Li2AuBi (F-43m): calculated and measured properties

Volume. Measurements give 18.38 Å³/atom (diffraction). Calculations give 18.5 Å³/atom with PBE+D3(BJ), 19.77 Å³/atom with PET-OMat-S (machine-learned potential), 19.13 Å³/atom with AM05, 19.62 Å³/atom with MACE-MPA-0 (machine-learned potential), 19.14 Å³/atom with r²SCAN+SOC, 19.08 Å³/atom with PET-MAD-S 1.6 (machine-learned potential), 18.75 Å³/atom with DFT-PBEsol, 18.85 Å³/atom with r²SCAN+rVV10, 19.16 Å³/atom with DFT-r2SCAN and 19.63 Å³/atom with DFT-PBE.

Lattice constant a. In the lab it is 6.65 Å (diffraction). Calculations give 6.742 Å with DFT-r2SCAN, 6.798 Å with DFT-PBE and 6.689 Å with DFT-PBEsol.